Computed values

CaCdF4 (No. 65), lattice fixed to that of CaZnF4 by r²SCAN → theoretical Eg^dir 5.616 eV
Sr2ZrO4 (Pbam), -0.5% biaxial strain in the (010) plane by GGA-PBE → theoretical Eg^dir 3.579 eV
PtPdS4, sheet, -1.5% biaxial strain in its plane by PBE0@PBE → theoretical Eg^dir 2.779 eV
Sn2S3Se (No. 8) by PBE+D3(BJ) → theoretical Eg^dir 1.185 eV
CuAu-ordered AlInAs2, biaxially strained by +2.4% in the (001) plane by HSE06@PBE → theoretical Eg^dir 1.308 eV
Ba2SI2 (No. 72) by HSE06@PBE → theoretical Eg^dir 3.695 eV
InAlGa2N3P (Pm), -2% biaxial strain in the (001) plane by HSEsol → theoretical Eg^dir 0.490 eV
AlBN2 (No. 160), biaxially strained by -0.5% in the (0001) plane by GW (G₀W₀@PBE) → theoretical Eg^dir 5.513 eV
cubic NaTaO3 (Pm-3m), -1.5% uniaxial strain along [001] by GW (G₀W₀@PBE) → theoretical Eg^dir 4.260 eV [experiment: unstrained NaTaO3 (orthorhombic perovskite, Pnma): band gap = 4.0 eV]
rutile-type zirconia by GGA-PBEsol → theoretical Eg^dir 3.604 eV [experiment: ZrO2 (monoclinic, P21/c): smallest direct gap = 5.3 eV (electron energy loss spectroscopy)]
yttrium tantalate (YTaO4) (No. 60) by PBE0@PBE → theoretical Eg^dir 6.005 eV [experiment: YTaO4 (C2/c): optical gap = 5.0 eV (single crystal, absorption edge from Tauc plots of polarized transmittance)]
HfZr2O6 (No. 5), uniaxial strain ∥ [001]: -3% by HSE06@PBE → theoretical Eg^dir 6.188 eV
spinel Y2CdS4 by GLLB-SC → theoretical Eg^dir 2.523 eV
hexagonal yttrium orthoaluminate (No. 194) by LDA → theoretical Eg^dir 3.938 eV
NaCl-type sodium iodide, biaxially strained by +1.2% in the (001) plane by HSE06@PBE → theoretical Eg^dir 4.587 eV [experiment: unstrained NaI (Fm-3m): band gap = 5.8 eV]
GeSi4 (R3m), -1.5% uniaxial strain along [11-20] by GFN1-xTB (tight binding) (remark: doubtful: the gap is so narrow that the bands may be crossed or inverted) → theoretical Eg^dir 0.947 eV